Computed values

1. ScAl5N6 (Cm), neutral vacancy on the N sublattice (site 2 of 6), 36-atom simulation cell: GGA-PBEsol average outward displacement of the defect's nearest neighbors -0.077 Å, largest atomic shift in the host crystal 0.135 Å
2. VCoNiSi3 (R3m), neutral Si-on-Co antisite defect (next to 7 Si and 1 V), 36-atom simulation cell: GGA-PBEsol density of electronic states g(E) within roughly 0.4 eV on either side of the Fermi level 0.514 states/eV per atom
3. LiInTe2 (P3m1), neutral vacancy on the Li sublattice, 36-atom simulation cell: GGA-PBEsol average outward displacement of the defect's nearest neighbors -0.316 Å, largest atomic shift in the host crystal 0.400 Å
4. Sc2Ge2Se2S3 (P3m1): rev-vdW-DF2 energy relative to the composition-weighted average of Sc2Ge2Se5 and Sc2Ge2S5 in their P-3m1 forms 12.52 meV/atom
5. ZrSiC2 (P6_3mc), Ta substitutional on Zr, on 1 of 8 sublattice sites: GGA-PBEsol a-axis length 3.336 Å, lattice parameter c 10.83 Å, ⟨d_NN⟩ (dopant site, 4-fold coordination) 2.043 Å, volume change per atom -1.013 %
6. InAlNSb (P3m1), (11-20) face, 5.8-Å-thick slab: GGA-PBE (remark: doubtful: it includes the strain energy of another functional's geometry) specific surface energy 0.31 J m⁻²
7. orthorhombic ZnSiN2, (100) face, 5.2-Å-thick slab: GGA-PBEsol EA 3.32 eV
8. MgTbPb (F-43m): MACE-MPA-0 (machine-learned potential) volume per atom 28.9 A^3/atom
9. rutile MnF2, (001) face, 8.3-Å-thick slab: WC (remark: not the ground state) maximum local spin moment 4.479 μB
10. Sc2GeSiO7 (Cm): SevenNet-l3i5 (machine-learned potential) volume per atom 12.3 A^3/atom
11. YScAlN3 (P3m1), (11-20) face, 6.3-Å-thick slab: GGA-PBEsol theoretical E_g (direct) 1.505 eV
12. Sr7Mg (P-6m2): r²SCAN E_f 0.05 eV per atom
13. SrCo2P2 (I4/mmm): GGA-PBEsol density of electronic states g(E) within roughly 0.4 eV on either side of the Fermi level 0.703 states/eV per atom, spin polarisation near the Fermi level 15.95 %, maximum local spin moment 0.335 μB
14. Cu2STe (P4mm), sheet, 4 layers: PBE+D3(BJ) average nearest-neighbour interatomic distance 2.373 Å, vertical height h between the lowest and highest atoms 19.57 Å, mean spacing of neighbouring layers 5.441 Å
15. gamma-TiAl, (101) face, 11.5-Å-thick slab: GGA-PBEsol workfunction 4.37 eV
16. β-Si3N4, (0001) face, 5.8-Å-thick slab: rVV10 IP 6.31 eV
17. GaAlN2 (P3m1), (11-20) surface, 9.4 Å film: HSE06@PBE IP 6.72 eV
18. In4PSb3 (Pmm2): GGA-PBE a-axis length 4.570 Å, cell length b 9.170 Å, lattice parameter c 6.445 Å
19. TaNbN2 (Pmma), neutral N vacancy (next to 4 Nb and 2 Ta), 32-atom cell: GGA-PBEsol average outward displacement of the defect's nearest neighbors -0.004 Å, largest atomic shift in the host crystal 0.037 Å
20. As4P3Br3, neutral vacancy on the P sublattice (site 2 of 3) in a sheet, 30-atom simulation cell: HSE06 (remark: doubtful) theoretical maximum gap around the Fermi energy 0.778 eV
21. Sc2AlN3 (Cmc2_1): GGA-PBE hole effective mass m_h* harmonically averaged over directions 0.423 m₀
22. MoO3 (P6/mmm): r²SCAN volume per atom 14.9 A^3/atom; vs experiment: MoO3 (Pnma): volume = 12.68 Å³/atom (293 K, diffraction)
23. zinc blende ZnS, (110) face, 15.1-Å-thick slab: PET-OMat-S (machine-learned potential) specific surface energy 0.42 J m⁻²
24. MgSnN2 (R3m), (11-20) face, 6.8-Å-thick slab: PBE+D3(BJ) (remark: doubtful: it includes the strain energy of another functional's geometry) specific surface energy 1.62 J m⁻²